CaAgBi in P63mc, hexagonal, under an applied pressure of 6 GPa
functional: PET-OMat-S (machine-learned potential)
volume per atom: 24.5 Å^3/atom

NpBr3 (neptunium tribromide) in P63/m, hexagonal, +2.4% equibiaxial strain in (0001)
functional: r²SCAN
volume per atom: 31.1 Å^3/atom
measured: unstrained NpBr3 (P63/m): volume 29.73 Å³/atom (diffraction)

Hg4STe3 in P-43m, cubic, -0.75% equibiaxial strain in (001)
functional: SevenNet-l3i5+D3(BJ) (machine-learned potential)
volume per atom: 32.7 Å^3/atom

AuBe5-type UNi5, +3% equibiaxial strain in (001)
functional: r2SCAN+SOC
volume per atom: 12.8 Å^3/atom

ZrTi3S8 in C2/m, monoclinic
functional: HSE06+D3
volume per atom: 20.9 Å^3/atom

TiZnMg2 in P4/mmm, tetragonal
functional: GGA-PBEsol
volume per atom: 17.5 Å^3/atom

Fe6AlSi in P-6m2, hexagonal
functional: GGA-PBEsol
volume per atom: 11.2 Å^3/atom

SrAgAl3Ga3 in P4mm, tetragonal
functional: GGA-PBEsol
volume per atom: 20.0 Å^3/atom